First-principles data

WMoSe2Te2 in P3m1, -0.8% [1-100] uniaxial strain
functional: HSE
calculated band gap: 0.83 eV

double perovskite Ba2InNbO6
functional: HSEsol
calculated band gap: 5.16 eV

Hg3S2Se in P3m1
functional: PBE0
remark: doubtful: the run may have ended in a false, metastable or unconverged electronic or spin state
calculated band gap: 0.00 eV

magnesium lead zinc sulfide (MgPbZnS3) in P3m1
functional: HSE03
calculated band gap: 1.17 eV

indium gallium selenide (InGaSe2) in I222
functional: DFT-LDA
remark: doubtful: the gap is so narrow that the bands may be crossed or inverted
calculated band gap: 0.04 eV

gallium aluminum arsenide (GaAl4As5) in R3m, +3.6% (0001) biaxial strain
functional: r²SCAN
calculated band gap: 0.85 eV

platinum antimonide (PtSb) in Fm-3m
functional: WC
calculated band gap: 0.00 eV
experiment: PtSb (B8_1, P63/mmc): band gap 0 eV (a metal, no gap)

yttrium scandium indium nitride (YSc4In2N7) in R3m, -1% (11-20) biaxial strain
functional: AM05
calculated band gap: 0.65 eV

M'-YTaO4 in P2/c, started as P2/c
functional: HSE06@PBE
calculated band gap: 5.93 eV
experiment: optical gap 5.1 eV (at an unstated temperature, from absorption and luminescence, on a powder)

ScAl2B3N6 in P-6m2, on the lattice of GaAl2B3N6
functional: DFT-LDA
calculated band gap: 0.00 eV

intermetallic Hf2Ti7 in Amm2, +3% [100] uniaxial strain
functional: DFT-LDA
calculated band gap: 0.00 eV

ZrNI, nanosheet
functional: HSE06@PBE
calculated band gap: 1.71 eV

manganese chromium selenide (MnCr2Se4) in C2/m, cell parameters taken from MnCr2S4
functional: GGA-PBEsol
calculated band gap: 0.00 eV

lead chromium oxide (PbCrO3) in Pm-3m, cell parameters taken from PbVO3
functional: GGA-PBE
calculated band gap: 0.00 eV

Ag5PS4 in Cmc2_1
functional: TPSS
calculated band gap: 0.87 eV

beta-Cu2HgI4, +1.2% [110] uniaxial strain
functional: HSE
calculated band gap: 1.71 eV
experiment: Cu2HgI4 (I-42m): band gap 1.96 eV (film, optical measurement)